With HSE06, we obtain for indium monoantimonide in P-6m2 (on the lattice of InBi) (remark: doubtful: it relaxed to a cell whose proportions differ from the given one's by over 8%) a theoretical energy band gap of 0.0 eV. As measured, unstrained InSb (zincblende, F-43m) has a band gap of 0.18 eV (298 K). With r2SCAN, we obtain for Pt<sub>5</sub>Co<sub>2</sub>Sn in I4/mmm (on the lattice of Ni5Co2Sn) a bulk modulus B of 670 GPa. Calculations on TiWCSi in R3m with rSCAN yield a density of states N(E) averaged over approximately E<sub>F</sub> ± 0.2 eV of 0.702 states/eV per atom and a mean Fermi velocity ⟨v<sub>F</sub>⟩ of 3.895 10⁵ m/s. Calculations on CuMnO2 in P-1 (+1% biaxial strain in the (001) plane) with SCAN yield a net magnetization of 0.0 μB per atom. With PET-OMat-S (machine-learned potential), we obtain for Zr<sub>3</sub>Ti<sub>2</sub>VNi<sub>2</sub> in C2 a Hill shear modulus of 34.20 GPa, a Hill-averaged Young's modulus of 93.16 GPa, a ν<sub>H</sub> of 0.362, an isotropic aggregate V<sub>P</sub> of 4.895 km s⁻¹, a v<sub>t</sub> (polycrystal) of 2.276 km s⁻¹ and a θ<sub>D</sub>^el of 297.3 K. Calculations on silicon(IV) chloride in I-43m with PBEsol+D3(BJ) yield a conduction-band effective mass of 0.78 m₀. With HSE06, we obtain for Ta2WAl in P4/mmm an atomic volume of 17 Å3/atom. Calculations on Ta<sub>2</sub>SiGe in Pmmm with revTPSS yield a density of states N(E) averaged over approximately E<sub>F</sub> ± 0.2 eV of 0.412 states/eV per atom and a mean Fermi velocity ⟨v<sub>F</sub>⟩ of 8.179 10⁵ m/s. With r2SCAN, we obtain for ZrTa<sub>6</sub>C<sub>7</sub> in C2/m a lattice parameter along the a axis of 13.86 Å, a lattice constant b of 3.179 Å, a c lattice constant of 7.796 Å, a mass per unit volume of 13.14 g/cm^3, a ⟨d<sub>NN</sub>⟩ of 2.227 Å and a lattice angle β of the conventional cell of 112.0 °. Calculations on NiAs-type scandium monotelluride in P6<sub>3</sub>/mmc (-0.8% uniaxial strain along [11-20]) with HSE06 yield a density of states N(E) averaged over approximately E<sub>F</sub> ± 0.2 eV of 0.484 states/eV per atom. Calculations on Zn<sub>3</sub>CuS<sub>4</sub> in P-43m (+3% uniaxial strain along [111], other dimensions held) with PBEsol yield a density of states N(E) averaged over approximately E<sub>F</sub> ± 0.2 eV of 0.596 states/eV per atom, an E<sub>strained</sub> − E<sub>unstrained</sub> of 6.426 meV/atom and a σ<sub>uniaxial</sub> (tensile > 0) of 3.708 GPa. Calculations on ilmenite-type zinc tin trioxide in R-3 (-1% uniaxial strain along [0001]) with r²SCAN0 yield a theoretical minimum direct energy gap of 4.629 eV. Experimentally, unstrained ZnSnO3 (R-3) has a band gap of 3.7 eV (powder, optical absorption). With MACE-MPA-0 (machine-learned potential), we obtain for YScIn<sub>2</sub>N<sub>4</sub> in R3m a lowest optical-branch frequency at the BZ center (negative for an imaginary mode) of 49.13 1/cm. With r2SCAN, we obtain for IrPTe in P2<sub>1</sub>/c an E<sub>f</sub> of -0.6 eV per atom. Calculations on BaAg<sub>2</sub>Ge<sub>2</sub> in I4/mmm (+1.6% uniaxial strain along [100]) with SevenNet-l3i5 (machine-learned potential) yield an atomic volume of 24 Å3/atom. Experiment gives unstrained BaAg2Ge2 (I4/mmm) a volume of 22.42 Å³/atom (diffraction). Calculations on GaB<sub>2</sub>P<sub>2</sub>Sb in P3m1 with MS2 yield a m<sub>h</sub>* (harmonic average over directions) of 0.263 m₀.